Simulation summary

1. SrMgF4 (Cmc21): a hybrid's calculation of manganese's light (HSE06 ΔSCF on r2SCAN+U's structure, scaled to measurement) emission energy E_em of Mn²⁺ 2.007 eV
2. MgScAlO4 (magnesium scandium aluminum oxide) (P2/m, #10), neutral O vacancy defect (Vac(O)): HSE06 vacancy-induced change in total magnetic moment 0.00 μ_B
3. Cr2B3 (chromium boride) (Cmcm, #63), (111) face: r2SCAN surface formation energy 2.45 J/m²
4. Sc5As4Se (Immm): r2SCAN ΔH_f -1.68 eV/atom
5. Sc-Mn-Pt compound ScMnPt6 (Fm-3m, #225): r2SCAN mean atomic volume 15.4 Å^3/atom
6. Sc-Mg compound ScMg3 (Pm-3m, #221), (100) face: r2SCAN surface formation energy 0.97 J/m²
7. Ca2Ti3O8 (C2/m), (31-1) surface: r2SCAN E_ads (H2O, metal/metalloid ion site) -0.93 eV, E_ads (CO, metal/metalloid ion site) -0.29 eV, adsorption energy difference (CO minus H2O) at a metal or metalloid cation site 0.64 eV
8. CuNiPdO4 (P4122): r2SCAN ΔH_f -0.79 eV/atom
9. Bi3Ta12NbO36 (bismuth tantalum niobium oxide) (P1, #1): r2SCAN ΔH_f -2.80 eV/atom
10. Zr-Cu-In compound Zr2Cu2In (P4_2/mnm, #136), (100) face: r2SCAN surface formation energy 2.00 J/m²
11. Cd2Zn2TeSe3 (C2, #5), gap: G0W0, wavelength: 589, thickness: 500: an independent-particle absorption spectrum with spin-orbit coupling (r2SCAN, with G0W0's shift) theoretical absorption onset offset E_onset − E_g including SOC 0.00 eV, index of refraction at λ = 589 nm with spin–orbit interaction 2.84, birefringence at 589 nm with SOC 0.075
12. CsFe(SO4)2 (P-3, #147): r2SCAN+U mean atomic volume 15.4 Å^3/atom
13. tetragonal Heusler Rh2FeSn: r2SCAN lowest antisite pair formation energy 1.12 eV
14. scheelite-type ScVO4: an optimally tuned hybrid theoretical energy band gap 4.15 eV [experiment: ScVO4 (I41/amd): optical gap = 3.49 eV (77 K, lowest band of the luminescence excitation spectrum)]
15. Hg7PtIn32Se24 (P1): r2SCAN+rVV10 crystal density 6.59 g/cc, energy relative to competing phases 103 meV per atom, cohesive energy 2.93 eV/atom, DOS at E_F 0.09 per eV per atom
16. Zn16Se15I (Cm, #8), (021) face: r2SCAN surface formation energy 0.31 J/m²